DFT results

Task: estimate the DFT-HSE06 result for CaZn2P2 (P-3m1, no. 164).
Answer: formation energy per atom -0.81 eV per atom

Q: What does r2SCAN with independent particles and HSE06's gap, where absorption reaches 1 per μm give for barium orthovanadate (R-3m, no. 166) (geometry optimized with r2SCAN) (remark: by direct transitions alone, 0.17 eV above the indirect gap)?
A: The calculated optical bandgap (Eg^opt) is 5.55 eV.
Experiment gives Ba3V2O8 (R-3m) a band gap of 3.57 eV (powder, UV-vis diffuse reflectance).

Task: estimate the AM05 result for B2 HfRu (Pm-3m).
Answer: cell parameter a 3.203 Å
Experimentally, HfRu (Pm-3m) has a = 3.225 Å (diffraction).

Task: estimate the DFT (LDA) result for orthorhombic zinc monoantimonide (Pbca, no. 61).
Answer: single-crystal elastic constant C33 107 GPa, single-crystal elastic constant C44 21.8 GPa and single-crystal elastic constant C66 37.3 GPa